At the r2SCAN level, the Mn-Co-Pb compound MnCo2Pb3 (space group Cmmm) (on the lattice of MnCo2Sn3) shows a net moment of 1.01 μB per atom.

According to AM05+SOC, the magnesium nickel oxide MgNiO2 (space group I4_1/amd) (+1% biaxial strain in the (001) plane) (remark: not the ground state) has a net moment of 0.38 μB per atom.

At the LDA level, the magnesium manganese phosphide MgMn2P2 (space group P-3m1) shows a net moment of 0.44 μB per atom.

According to DD-RSH-CAM, CdI2-type VI2 (+3% uniaxial strain along [1-100], other dimensions held) has a net moment of 1.00 μB per atom.

At the HSE06 level, the samarium nickel phosphide SmNi2P2 (space group Fmmm) (+2% biaxial strain in the (001) plane) shows a net moment of 0.00 μB per atom.

According to WC, the barium manganese tungsten oxide BaMnWO6 (space group P312) (-1% uniaxial strain along [11-20]) has a net moment of 0.33 μB per atom.

According to LDA, the manganese zinc oxide MnZnO2 (space group P-4m2) has a net moment of 1.24 μB per atom.

According to r2SCAN, the Zr-Cr-Ir-Au compound Zr6Cr3Ir2Au (space group Cmmm) has a net moment of 0.28 μB per atom.

According to mBEEF, CrCo3Ni (space group Cm) has a net moment of 1.56 μB per atom.

Experimentally, unstrained Fe0.5Co0.5 (Pm-3m) has a saturation moment per atom of 2.42 μB (magnetization). At the LAK level, B2 CoFe (space group Pm-3m) (-3% biaxial strain in the (111) plane) shows a net moment of 2.40 μB per atom.

According to BLYP, CoCu2In2 (space group P3m1) (at 8 GPa) (remark: doubtful) has a net moment of 0.05 μB per atom.

According to DD-r2SCANH, CrSbF6 (space group R-3) (+4.5% shear strain between [1-100] and [0001]) has a net moment of 0.38 μB per atom.

At the PBEsol level, Ti3Co2PtGe3 (space group R32) shows a net moment of 0.06 μB per atom.

According to r2SCAN, the manganese palladium platinum oxide MnPdPt2O6 (space group Cmmm) (remark: not the ground state) has a net moment of 0.50 μB per atom.

At the OFR2 level, the magnesium iron fluoride MgFeF6 (space group R-3) (+2.4% biaxial strain in the (0001) plane, other dimensions held) shows a net moment of 0.50 μB per atom.

Experiment gives V2Lu2O7 (Fd-3m) a saturation moment per atom of 0.169 μB (pyrochlore, 4.2 K). According to PBEsol, pyrochlore V2Lu2O7 has a net moment of 0.18 μB per atom.

At the PBEsol level, VMoSe2Te2 (space group P3m1) shows a net moment of 0.13 μB per atom.

At the TM level, the Mg-Mn-Co compound MgMnCo2 (space group P4/mmm) (-2.25% biaxial strain in the (001) plane) shows a net moment of 0.86 μB per atom.

At the HSE06 level, cubic spinel V2MgO4 (-0.8% uniaxial strain along [001]) (remark: not the ground state) shows a net moment of 0.57 μB per atom.

According to HSE06, the manganese zinc germanide MnZnGe (space group I4/mmm) has a net moment of 1.26 μB per atom.

According to r2SCAN, the Mo-Co compound MoCo3 (space group P6_3/mmc) (on the lattice of MoRh3) (remark: doubtful) has a net moment of 0.98 μB per atom.

According to PBEsol, Sc2CoRu2Ir (space group C2/m) has a net moment of 0.08 μB per atom.

At the PBEsol level, the Fe-Pt-Ni compound FePt2Ni (space group C2/m) shows a net moment of 1.12 μB per atom.

At the PBEsol level, the strontium iridium oxide SrIr2O6 (space group P-31m) shows a net moment of 0.14 μB per atom.

At the BEEF-vdW level, the titanium cobalt germanide TiCoGe (space group P-62m) (+2.4% biaxial strain in the (0001) plane) shows a net moment of 0.19 μB per atom.

According to MS2, the Ca-Ti-Cu compound CaTiCu2 (space group P4/mmm) has a net moment of 0.13 μB per atom.

At the AM05 level, the Zr-V-Ru compound ZrVRu2 (space group P4/mmm) shows a net moment of 0.16 μB per atom.

According to HSE06, Ti3RhMnCo (space group I4/mmm) has a net moment of 0.17 μB per atom.

According to SOGGA, the Mn-Ga compound MnGa (space group P2_13) (at 15 GPa) has a net moment of 0.81 μB per atom.

At the PBEsol+SOC level, the Ta-Mo-Co compound TaMoCo6 (space group P-6m2) (on the lattice of TaMoRh6) (remark: doubtful) shows a net moment of 0.36 μB per atom.

In experiments on unstrained Ni0.75Mn0.25 (Pm-3m), the saturation moment per atom is 1.02 μB (atomically ordered). At the PBEsol level, L12 Ni3Mn (space group Pm-3m) (-1% uniaxial strain along [110]) shows a net moment of 1.13 μB per atom.

At the r2SCAN+rVV10 level, the nickel vanadium fluoride NiVF6 (space group R-3) (remark: not the ground state) shows a net moment of 0.38 μB per atom.